We ran GGA-PBEsol on ZrC in P63mc and found that its volume is 16.0 Å³ per atom. Experiment gives ZrC (Fm-3m) a volume of 12.98 Å³/atom (298 K, diffraction).
We ran AM05 on SrSiP in R3 (in the unit cell of SrSiAs) (remark: doubtful: the average over energy may be far from the value at the Fermi level itself, and can even change the other way) and found that its density of states within about 0.4 eV of the Fermi level is 0.382 states/eV per atom.
When NaMgHBr2 in Pmmm (at a pressure of 5 GPa) is calculated with vdW-DF, the volume is 19.8 Å³ per atom.
We ran DFT-LDA on In2Al2N3As in Cm (+2.4% uniaxial deformation along [010]) and found that its volume is 15.1 Å³ per atom.
When WNb6 in Fmmm (+2.4% uniaxial deformation along [100]) is calculated with GFN1-xTB (tight binding), the energy relative to the unstrained cell is 3.793 meV/atom and the uniaxial stress, positive in tension is 2.420 GPa.
When Ga2Al4PAs5 in P3m1 (+1.2% shear strain between [0001] and [1-100]) is calculated with HSE06@PBE, the calculated smallest direct gap is 1.799 eV.
When MgBe2P2 in P-3m1 is calculated with DFT-LDA, the lattice constant a is 3.601 Å, the lattice constant c is 6.129 Å, the density is 2.516 g/cm³, the mean distance to the nearest neighbour is 2.274 Å, the shortest distance from Be to its first shell of neighbours is 2.182 Å and the longest distance from Be to its first shell of neighbours is 2.205 Å. In the lab, MgBe2P2 (P-3m1) shows a = 3.65, c = 6.222 Å (Guinier X-ray powder diffraction).
When Sn3SiGe2 in Imm2 (-2% (001) biaxial strain) is calculated with r²SCAN, the energy relative to the unstrained cell is 7.154 meV/atom and the mean in-plane stress, positive in tension is -2.078 GPa.
When Mn3Co3Ni2N2 in P4mm is calculated with optB88-vdW, the calculated band gap is 0.00 eV.
When AgIn in Pm-3m is calculated with SCAN, the volume is 20.5 Å³ per atom.
When Mn3Ni3Sn2 in Amm2 ((001)-plane biaxial strain: +2.4%, cell clamped out of plane) is calculated with vdW-DF-C09, the net moment is 0.97 μB per atom. When unstrained Ni1.5Mn1.5Sn (alloy, Fm-3m) is measured, the saturation moment per atom is 1 μB (3 K, SQUID M(H) extrapolated from 7 T to zero field).
We ran HSE06@PBE on an isolated sheet of Mo3S4Se2 (biaxially strained in plane by -0.5%) and found that its calculated band gap is 2.35 eV.
When ordered Cd0.625Hg0.375Te in Pm (+3% (010) biaxial strain) is calculated with Stillinger-Weber (force field), the volume is 35.0 Å³ per atom.
When CdPt3 in Pm-3m is calculated with MACE-MPA-0 (machine-learned potential), the volume is 16.5 Å³ per atom.
When α-Fe2O3 in R-3c is calculated with rigid-ion Morse (force field), the volume is 9.5 Å³ per atom. Measurements on it find a volume of 10.06 Å³/atom (diffraction).
When CoCuSbP in P3m1 (+2% (11-20) biaxial strain) is calculated with WC, the calculated band gap is 0.00 eV.